HoAsSe (Pnma)
functional: r²SCAN
volume per atom: 22.0 Å³/atom

Ga2CuPt4Y (#166)
functional: r²SCAN
volume per atom: 16.6 Å³/atom

Cu5Pd6Co (#71)
functional: r²SCAN
volume per atom: 13.3 Å³/atom

PdTiGe (#189)
functional: r²SCAN
volume per atom: 15.5 Å³/atom
measured: volume = 15.52 Å³/atom (293 K, diffraction)

Ga3PdSc3Si2 (#189)
functional: r²SCAN
volume per atom: 16.9 Å³/atom

MoHgCl5 (#2)
functional: r²SCAN+U+rVV10
volume per atom: 28.2 Å³/atom

Cs5Sb2Br12 (#12)
functional: r²SCAN+rVV10
volume per atom: 47.9 Å³/atom

YPt2ZnGa (I-4m2)
functional: r²SCAN
volume per atom: 18.3 Å³/atom

EuAgMo2O8 (I-4)
functional: r²SCAN
volume per atom: 13.2 Å³/atom

LiPuO2 (P21/c)
functional: r²SCAN+U
volume per atom: 14.4 Å³/atom

K4GeP4S12 (#15)
functional: r²SCAN+rVV10
volume per atom: 25.3 Å³/atom
measured: volume = 25.91 Å³/atom (293 K, diffraction)

InNiCoMg (#216)
functional: r²SCAN
volume per atom: 14.6 Å³/atom